Calculated properties

Ru3Pt in Imm2, No. 44, +1.5% shear deformation between [100] and [010] by WC -> calculated band gap 0.00 eV
TiZrO4 in C2/m, No. 12, -1.5% axial strain in the [001] direction by HSE06 -> calculated band gap 4.73 eV [expt.: unstrained TiZrO4 (alloy, Pbcn): band gap 3.65 eV (diffuse reflectance at room temperature)]
Ga2Al3O8 in C2/m, No. 12, -1.5% axial strain in the [100] direction by PBEsol -> calculated band gap 0.00 eV
C20H8S2 in P21/c, at 6 GPa by DSH -> calculated band gap 3.12 eV